Simulation summary

O₆Sc₂SrTi (space group R32, no. 155) by WC (remark: doubtful: it includes the strain energy of another functional's geometry) → formation energy from the elements -3.36 eV atom⁻¹
BrNbSb (space group P3m1, no. 156) by PBEsol → mean density of states in a window of roughly ±0.2 eV centred on E_F 0.653 states/eV per atom, average electron speed at the Fermi level 3.701 10⁵ m/s
CuPt-ordered In₀.₅Ga₀.₅Sb by revPBE+D3(BJ) → lowest ω_opt(Γ) (< 0 if imaginary) 33.74 cm-1
Ga₂In₂SSe₃ (space group P3m1, no. 156) by PET-OMAD-S (machine-learned potential) (remark: doubtful: it includes the strain energy of another functional's geometry) → formation energy from the elements -0.51 eV atom⁻¹
NiAs-type MgTe, (10-10) in-plane biaxial strain of -2% by BLYP → mean atomic volume 27.7 Å3/atom; vs measured: unstrained MgTe (P63mc): volume = 32.42 Å³/atom (diffraction)
MgHgZnO3 (space group P3m1) by MACE-MPA-0 (machine-learned potential) → isotropic shear modulus μ (Hill approximation) 28.77 GPa, Hill-averaged Young's modulus 78.43 GPa, elastic constant C11 140.6 GPa, elastic constant C12 67.54 GPa, elastic constant C13 64.16 GPa, elastic constant C33 192.5 GPa
BiSb₃Se₄Te₂, 2D form, biaxial strain ε_∥ = -1.6% by PBEsol → valence band maximum below the vacuum level 5.55 eV
LuNbO4 (space group P21) by MACE-MPA-0 (machine-learned potential) → mean atomic volume 12.0 Å3/atom